Simulation summary

When AlMnNbNi (space group F-43m, #216) (keeping the NbMnIrAl lattice) is calculated with r2SCAN+rVV10, the mean density of states in a window of roughly ±0.2 eV centred on E_F is 1.236 states/eV per atom, the average electron speed at the Fermi level is 1.962 10⁵ m/s, the degree of spin polarisation around E_F is -53.45 % and the maximum local spin moment is 2.643 μB.
We ran HSE on Hg2PbSe4Zn (space group R3m, #160) and found that its formation energy is -0.43 eV atom⁻¹.
When Pt3Ta (space group Pmmn, #59) is calculated with OFR2, the atomic volume is 15.4 Å³/atom. Experiment gives it a volume of 15.39 Å³/atom (diffraction).
When Ge2NiPdPt2 (space group P3m1, #156) (pressurized to 1.5 GPa) is calculated with r²SCAN, the mean density of states in a window of roughly ±0.2 eV centred on E_F is 0.361 states/eV per atom.
When C3Ge3Si5Zr (space group P3m1, #156) is calculated with PET-MAD-S 1.6 (machine-learned potential), the atomic volume is 14.8 Å³/atom.
When ZrS3 (space group Cmcm) (+0.5% uniaxial strain along [001]) is calculated with r2SCAN+D3(BJ), the calculated E_g^dir is 1.292 eV. Measurements on unstrained ZrS3 (ZrSe3 type, P21/m) find a smallest direct gap of 2.57 eV (single crystal, E perpendicular to b, optical absorption).
We ran SevenNet-l3i5 (machine-learned potential) on B2LiNaP4Rb4 (space group Cm, #8) and found that its bulk elastic modulus is 10 GPa.
We ran r²SCAN on InMgPdZr (space group F-43m, #216) (remark: without LO-TO splitting) and found that its highest-frequency Γ mode without LO–TO splitting is 237 1/cm.
We ran rVV10 on C22H12N2O2S (space group P-1, #2) (pressurized to 4 GPa) and found that its calculated electronic band gap is 0.57 eV.
When 1T-Se2Ti (space group P-3m1, #164) (-1.5% [1-100] uniaxial strain) is calculated with HSE06+D3(BJ), the calculated electronic band gap is 0.00 eV. Experiment gives unstrained Se2Ti (1T, normal state (1x1x1), P-3m1) a band gap of 0.08 eV (300 K, ARPES).
We ran RS-DDH on C10H5ClO3 (space group P-1, #2) and found that its calculated electronic band gap is 5.32 eV.
We ran r²SCAN on FeMn2Pd2Pt (space group P4mm, #99) (remark: not the ground state) and found that its atomic volume is 14.6 Å³/atom.
We ran r²SCAN on Cd5Se4Te (space group I4/mmm, #139) and found that its crystal density is 6.924 g/cc, its average nearest-neighbor distance is 2.814 Å, its length of lattice vector a is 4.084 Å, its unit-cell parameter c is 28.92 Å and its average distance from the Cd site to its 6 nearest neighbors is 2.890 Å.
When Au2Ni (space group Cmmm, #65) (Cmmm ordered phase) is calculated with MACE-MPA-0 (machine-learned potential), the formation energy is 0.11 eV atom⁻¹.
When As2CdCs4 (space group R-3m, #166) is calculated with PET-OMAD-S+D3(BJ) (machine-learned potential), the atomic volume is 42.9 Å³/atom.
When Cs3TeO3F3 (space group R3) is calculated with GGA-PBEsol (remark: without LO-TO splitting), the highest-frequency Γ mode without LO–TO splitting is 748 1/cm.